Ga5Al3Te3Se5 (#156), at 0.5 GPa by GW (G₀W₀@r2SCAN) -> theoretical direct band gap 1.700 eV
Sc2Se3 (#70), -1% biaxial strain in the (001) plane by optB88-vdW -> theoretical direct band gap 0.563 eV [observed: unstrained Sc2Se3 (Fddd): band gap = 2.13 eV]
Al2Ti2O7 (C2/c), at 3 GPa by DFT-PBEsol -> theoretical direct band gap 3.624 eV
chalcopyrite-type CuPN2, -2.4% uniaxial strain along [001] by DD-PBE0 -> theoretical direct band gap 3.552 eV, median photon energy of the optical transitions 9.880 eV
Au2CdSiSe3Te (#8), at 0.5 GPa by r2SCAN0 -> theoretical direct band gap 1.488 eV
SnBi4S7 (#8), -1.5% uniaxial strain along [100] by B3PW91 -> theoretical direct band gap 1.326 eV
Mg4SSe3 (#38), +1.2% biaxial strain in the (001) plane by DD-r2SCANH -> theoretical direct band gap 4.465 eV
FePb2C6N6 (#147) by HISS -> theoretical direct band gap 5.329 eV
post-aragonite CaCO3 (#59), at 8 GPa by DD-RSH-CAM -> theoretical direct band gap 8.768 eV
SrLiSb (P63/mmc) by r2SCAN0 -> theoretical direct band gap 2.724 eV
La6UO12 (#148) by HISS -> theoretical direct band gap 4.571 eV, direction-averaged hole mass mh (harmonic mean) 3.517 m₀
Ca4Sn2S3O5 (#6), +0.5% biaxial strain in the (001) plane by PBE0-1/3 -> theoretical direct band gap 3.189 eV
ZrSeS4 (P2/m) by HSE06+D3(BJ) -> theoretical direct band gap 1.606 eV
CaZrSiGeO7 (#1), -1.6% biaxial strain in the (001) plane by DFT (r2SCAN) -> theoretical direct band gap 5.301 eV
CIN (#129), on the lattice of CBrN by DSH -> theoretical direct band gap 7.061 eV
Cs8AgAuBr6 (#71) by hybrid DFT (HSE06) -> theoretical direct band gap 2.771 eV
orthorhombic In2W3O12, +3% biaxial strain in the (001) plane, other dimensions held by DFT (r2SCAN) -> theoretical direct band gap 4.871 eV
MgCd2ZnS4 (#111), on the lattice of MgCd2ZnSe4 by HSEsol -> theoretical direct band gap 2.321 eV
C14H12O8S4 (#2) by r2SCAN+D3(BJ) -> theoretical direct band gap 0.924 eV
GeBi2Sb2Se7 (P-3m1) by rVV10 (remark: doubtful: the gap is so narrow that the bands may be crossed or inverted) -> theoretical direct band gap 0.097 eV
CB4Cl6O (#160), at 1.5 GPa by DFT (LDA) -> theoretical direct band gap 3.900 eV
Kr (#194), at 8 GPa by MS0 -> theoretical direct band gap 9.134 eV [observed: Kr (Fm-3m) at ambient pressure: band gap = 11.6 eV (exciton series limit in absorption and reflection)]
CdTe (P42/mnm), +3.38% shear strain between [001] and [110] by BLYP -> theoretical direct band gap 0.714 eV [observed: unstrained CdTe (F-43m): band gap = 1.56 eV (bulk)]
C24H16F4I2N2 (#2), +1.2% uniaxial strain along [010] by HSE06+D3(BJ) -> theoretical direct band gap 4.251 eV, direction-averaged hole mass mh (harmonic mean) 3.098 m₀